{"compound": "PdZn5", "space_group": "P2/m, monoclinic", "method": "r2SCAN", "lattice constant a [Å]": 3.857, "lattice constant b [Å]": 3.714, "lattice constant c [Å]": 6.124, "density [g/cm³]": 8.640, "mean distance to the nearest neighbour [Å]": 2.676, "mean distance from Pd to its 12 nearest neighbours [Å]": 2.701}
{"compound": "RbGeSbBr6", "space_group": "P312, trigonal", "method": "r2SCAN", "lattice constant a [Å]": 7.241, "lattice constant c [Å]": 7.625, "density [g/cm³]": 3.642, "mean distance to the nearest neighbour [Å]": 2.889, "shortest distance from Ge to its first shell of neighbours [Å]": 2.819, "longest distance from Ge to its first shell of neighbours [Å]": 2.819}
{"compound": "IrZnIn2", "space_group": "P63/mmc, hexagonal", "method": "r2SCAN", "lattice constant a [Å]": 4.442, "lattice constant c [Å]": 8.608, "density [g/cm³]": 11.00, "mean distance to the nearest neighbour [Å]": 2.711}
{"compound": "Mg3Zn2O5", "space_group": "I4/mmm", "method": "r2SCAN", "lattice constant a [Å]": 2.991, "lattice constant c [Å]": 21.17, "density [g/cm³]": 4.975, "mean distance to the nearest neighbour [Å]": 2.098}
{"compound": "Te3SeO8", "space_group": "C2, monoclinic", "system": "at p = 8 GPa", "method": "HSE06", "lattice constant a [Å]": 6.460, "lattice constant b [Å]": 6.579, "lattice constant c [Å]": 7.310, "density [g/cm³]": 6.308, "mean distance to the nearest neighbour [Å]": 1.832, "shortest distance from Se to its first shell of neighbours [Å]": 1.683}
{"compound": "inverse spinel ferroferric oxide", "system": "at p = 5 GPa", "method": "r2SCAN", "lattice constant a [Å]": 8.384, "density [g/cm³]": 5.219, "mean distance to the nearest neighbour [Å]": 1.946, "shortest distance from O to its first shell of neighbours [Å]": 1.906, "longest distance from O to its first shell of neighbours [Å]": 2.045, "change in volume [%]": -2.353, "measured": "Fe3O4 (magnetite, Fd-3m) at ambient pressure: a = 8.397 Å (stoichiometric composition); Fe3O4 (magnetite, inverse spinel, Fd-3m) at ambient pressure: density 5.18 g/cm³"}
{"compound": "MgCd3S2Se2", "space_group": "R3m", "method": "r2SCAN", "lattice constant a [Å]": 4.206, "lattice constant c [Å]": 41.37, "density [g/cm³]": 4.587, "mean distance to the nearest neighbour [Å]": 2.563, "shortest distance from S to its first shell of neighbours [Å]": 2.520, "longest distance from S to its first shell of neighbours [Å]": 2.562}
{"compound": "Ba2TiMnSe6", "space_group": "P-3m1, trigonal", "system": "+1.5% isotropic strain within the (0001) plane", "method": "r2SCAN", "remark": "not the ground state", "lattice constant a [Å]": 7.156, "lattice constant c [Å]": 6.011, "density [g/cm³]": 5.303, "mean distance to the nearest neighbour [Å]": 2.709, "shortest distance from Ti to its first shell of neighbours [Å]": 2.556, "longest distance from Ti to its first shell of neighbours [Å]": 2.556}
{"compound": "CaPtIn2", "space_group": "Cmcm, orthorhombic", "method": "r2SCAN", "lattice constant a [Å]": 4.427, "lattice constant b [Å]": 10.49, "lattice constant c [Å]": 7.815, "density [g/cm³]": 8.507, "mean distance to the nearest neighbour [Å]": 2.822, "mean distance from Pt to its 9 nearest neighbours [Å]": 2.898, "measured": "a = 4.396, b = 10.438, c = 7.812 Å (single crystal, single-crystal X-ray diffraction, on the paper's own axes)"}
{"compound": "tin(II) telluride", "space_group": "P3m1, trigonal", "method": "r²SCAN+rVV10", "lattice constant a [Å]": 4.184, "lattice constant c [Å]": 4.696, "density [g/cm³]": 5.744, "mean distance to the nearest neighbour [Å]": 2.947, "mean distance from Sn to its 3 nearest neighbours [Å]": 2.947, "measured": "SnTe (rock salt, Fm-3m): density 6.44 g/cm³ (300 K)"}
{"compound": "MgZn5S6", "space_group": "P3m1, trigonal", "method": "r2SCAN", "lattice constant a [Å]": 3.839, "lattice constant c [Å]": 18.87, "density [g/cm³]": 3.748, "mean distance to the nearest neighbour [Å]": 2.340}
{"compound": "body-centered cubic tungsten", "method": "r2SCAN", "lattice constant a [Å]": 3.168, "density [g/cm³]": 19.20, "mean distance to the nearest neighbour [Å]": 2.744, "shortest distance from W to its first shell of neighbours [Å]": 2.744, "longest distance from W to its first shell of neighbours [Å]": 2.744, "measured": "a = 3.16 Å (bcc, 298 K), density 19.3 g/cm³ (bcc, wire)"}
{"compound": "SrAgO2", "space_group": "P4/mmm, tetragonal", "system": "-0.8% [001] uniaxial strain", "method": "r2SCAN", "lattice constant a [Å]": 4.201, "lattice constant c [Å]": 3.333, "density [g/cm³]": 6.422, "mean distance to the nearest neighbour [Å]": 2.246, "shortest distance from Sr to its first shell of neighbours [Å]": 2.681, "longest distance from Sr to its first shell of neighbours [Å]": 2.681}
{"compound": "NbCo3Al2", "space_group": "P4/mmm", "system": "at 5 GPa", "method": "r2SCAN", "lattice constant a [Å]": 2.761, "lattice constant c [Å]": 9.329, "density [g/cm³]": 7.558, "mean distance to the nearest neighbour [Å]": 2.456, "shortest distance from Nb to its first shell of neighbours [Å]": 2.659, "longest distance from Nb to its first shell of neighbours [Å]": 2.761}
{"compound": "In2Ga4AsP3Sb2", "space_group": "C2, monoclinic", "method": "r2SCAN", "lattice constant a [Å]": 5.839, "lattice constant b [Å]": 17.70, "lattice constant c [Å]": 5.839, "density [g/cm³]": 5.062, "mean distance to the nearest neighbour [Å]": 2.477, "β of the conventional cell [°]": 90.43}
{"compound": "TiSiC2", "space_group": "P3m1", "system": "at 6 GPa", "method": "HSE06", "lattice constant a [Å]": 3.209, "lattice constant c [Å]": 5.015, "density [g/cm³]": 3.712, "mean distance to the nearest neighbour [Å]": 1.894, "shortest distance from C to its first shell of neighbours [Å]": 1.859, "longest distance from C to its first shell of neighbours [Å]": 2.080}